Computed values

When monoclinic Hf<sub>3</sub>ZrSSe<sub>7</sub> in Cm, no. 8 is calculated with PET-MAD-S 1.6+D3(BJ) (machine-learned potential), the bulk elastic modulus is 33 GPa.
When Au3Ag5 in P-6m2 is calculated with DFT-PBE, the a-axis length is 5.852 angstrom and the lattice parameter c is 4.824 angstrom.
We ran DFT-PBE on the (100) surface plane of tetragonal SrAgSeF in P4/nmm, no. 129 (4.2 Å slab) and found that its surface energy γ is 0.47 J/m^2.
When ZnTe in F-43m is calculated with DFT-PBE, the average volume per atom is 29.5 Å^3/atom. In the lab, ZnTe (F-43m) shows a volume of 28.22 Å³/atom (diffraction).
When the (11-20) surface plane of CuPt-ordered InP<sub>0.5</sub>As<sub>0.5</sub> in R3m, no. 160 (4.2 Å slab) is calculated with rSCAN (remark: doubtful: it includes the strain energy of another functional's geometry), the surface energy γ is 0.51 J/m^2.
We ran DFT-PBEsol on a substitutional F impurity at the O site (F<sub>O</sub>) (site 1 of 2) in γ-lithium beryllium silicate (6.25% F substitution) and found that its cell spin magnetic moment is 1 μB and its maximum local spin moment is 0.092 μB.
When the (100) surface plane of monoclinic RuCoSi<sub>2</sub> in P2<sub>1</sub>, no. 4 (4.6 Å slab) is calculated with DFT-r2SCAN (remark: doubtful: it includes the strain energy of another functional's geometry), the surface energy γ is 2.67 J/m^2.
When Mn3Co3AsSbP in P-6 is calculated with MACE-MPA-0 (machine-learned potential), the average volume per atom is 13.3 Å^3/atom.
When a substitutional Br impurity at the O site (Br<sub>O</sub>) in hexagonal TiO<sub>2</sub> (titanium(IV) oxide) in P6<sub>2</sub>22, no. 180 (5.56% Br substitution) is calculated with DFT-PBEsol, the cell spin magnetic moment is 0.926 μB and the maximum local spin moment is 0.255 μB.
We ran DFT-PBE on a neutral O vacancy (site 2 of 2) in SiO2 in P6322 (36-atom cell, O-rich) (remark: doubtful) and found that its ΔE<sub>f</sub> is 5.26 eV.
We ran SCAN on a (010) film of Ga<sub>2</sub>AlNP<sub>2</sub> (~7 Å thick, indexed on the ordered crystal's axes) and found that its ionization energy is 5.79 eV.
We ran r2SCAN+D3(BJ) on trigonal NiGa<sub>2</sub>S<sub>4</sub> (nickel thiogallate) in P-3m1, no. 164 (remark: not the ground state) and found that its magnetization M is 0.29 μB per atom.
When a sheet of hexagonal MoSeTe in P6<sub>3</sub>mc, no. 186 (3-layer slab) is calculated with DFT (LDA), the cleaving energy is 0.32 J/m^2.
When CuNiTe2 in P-3m1 is calculated with PET-OMat-S (machine-learned potential), the formation energy from the elements is -0.09 eV per atom.
We ran DFT-PBEsol on the (100) surface of Co3NiSi4 in P21 (8.9 Å film) and found that its electron work function is 4.86 eV.
When the (100) surface of ZrTiO4 in I-4m2 (5.9 Å film) is calculated with DFT-PBE, the mean NN distance is 1.903 angstrom, the distance between the top and bottom atomic planes of the slab is 4.867 angstrom and the shortest interatomic distance is 1.751 angstrom.
When the (010) surface of Ta2O5 in Cmmm (6.6 Å film) is calculated with DFT-PBEsol, the EA is 3.84 eV. Measurements on Ta2O5 (phase not stated) find an electron affinity of 3.2 eV.
We ran DFT-PBE on tetragonal LaSi<sub>2</sub>TaO<sub>8</sub> in I-4m2, no. 119 (remark: doubtful: it includes the strain energy of another functional's geometry) and found that its formation energy from the elements is -2.76 eV per atom.
We ran DFT-r2SCAN on a neutral vacancy on the Si sublattice (V<sub>Si</sub>) (site 3 of 9) in monoclinic ordered Ge<sub>0.25</sub>Si<sub>0.75</sub> in Pm, no. 6 (24-atom supercell) and found that its average nearest-neighbor outward relaxation at the defect site is -0.048 angstrom and its maximum atomic displacement in the host lattice is 0.234 angstrom.
We ran DFT-PBE on trigonal ordered Sn<sub>0.25</sub>Si<sub>0.25</sub>Ge<sub>0.5</sub> in P3m1, no. 156 and found that its average DOS within approximately ±0.4 eV of the Fermi level is 0.075 states/eV per atom.
When a sheet of monoclinic PdNb<sub>2</sub>O<sub>3</sub>S<sub>3</sub> in Cm, no. 8 (2-layer slab) is calculated with DFT-r2SCAN, the average DOS within approximately ±0.2 eV of the Fermi level is 0.130 states/eV per atom.
We ran DFT-HSE06 on the neutral Ne interstitial (Ne<sub>i</sub>) in monoclinic PbGeO<sub>3</sub> (lead metagermanate) in C2/m, no. 12 (30-atom supercell) and found that its calculated maximum gap around the Fermi energy is 2.259 eV and its calculated electronic gap between occupied and empty levels is 2.259 eV. Experimentally, PbGeO3 (phase not stated) has an optical gap of 3.94 eV (powder, nanostructure, flower-like microstructures of nanorods 100-300 nm wide, optical absorption edge).
When the (111) surface plane of cubic K (elemental potassium) in Im-3m, no. 229 (16.8 Å slab) is calculated with RPBE (remark: doubtful: the k-mesh, or the interpolation on it, may be too coarse), the electron work function is 2.00 eV. In experiments on K (bcc, Im-3m), the work function is 2.29 eV (298 K).
We ran SevenNet-0+D3(BJ) (machine-learned potential) on rhombohedral BiSbSe<sub>2</sub>Te in R3m, no. 160 (remark: without LO-TO splitting) and found that its highest phonon wavenumber at q = 0 (without LO–TO splitting) is 175 cm^-1. Measurements on it find a highest zone-centre phonon of 186.6 cm⁻¹ (5 K, polarised Raman scattering).
When the (110) surface plane of cadmium germanium diphosphide chalcopyrite (10.1 Å slab) is calculated with DFT-PBE (remark: doubtful: it includes the strain energy of another functional's geometry), the surface energy γ is 0.58 J/m^2.
We ran PET-OMat-S (machine-learned potential) on Si4O7N in P1 (middle pair) and found that its energy change ΔE on forming the pair from isolated defects is -0.062 eV.
When a substitutional N impurity at the C site (N<sub>C</sub>) in zirconium sulfocarbide MAX phase (sublattice concentration 1/8) is calculated with DFT-r2SCAN, the a-axis length is 3.425 angstrom, the lattice parameter c is 12.16 angstrom, the ⟨d<sub>NN</sub>⟩ (dopant site, 6-fold coordination) is 2.320 angstrom and the change in average atomic volume is -0.487 %.
When a substitutional O impurity at the N site (O<sub>N</sub>) (site 1 of 2) in orthorhombic Sc<sub>2</sub>InN<sub>3</sub> in Immm, no. 71 (biaxial ε<sub>∥</sub> = +2.4% in (001) ({110} in cubic indices), 1/15 substitution) is calculated with DFT-PBEsol, the energy of substitution is -2.32 eV.
We ran PET-OMat-S+D3(BJ) (machine-learned potential) on monoclinic Na<sub>2</sub>LaLuS<sub>4</sub> in C2/m, no. 12 and found that its average volume per atom is 22.7 Å^3/atom.
We ran DFT-PBE on the (001) surface plane of monoclinic Ni<sub>2</sub>PAsS<sub>2</sub> in P2<sub>1</sub>, no. 4 (5.6 Å slab) and found that its surface energy γ is 0.47 J/m^2.
When orthorhombic ordered Ge<sub>0.375</sub>Si<sub>0.625</sub> in Amm2, no. 38 is calculated with DFT-PBEsol, the shear modulus (VRH average) is 58.03 GPa, the aggregate Young's modulus Y (VRH) is 141.8 GPa, the VRH Poisson's ratio is 0.222, the empirical Vickers hardness estimate is 8.763 GPa, the longitudinal sound velocity v<sub>l</sub> (polycrystalline) is 6.760 km/s and the S-wave velocity of the polycrystalline material is 4.043 km/s.
We ran PET-MAD-S 1.6 (machine-learned potential) on the (100) surface of CuH2 in P42/mnm (12.5 Å film) and found that its surface energy γ is 0.30 J/m^2.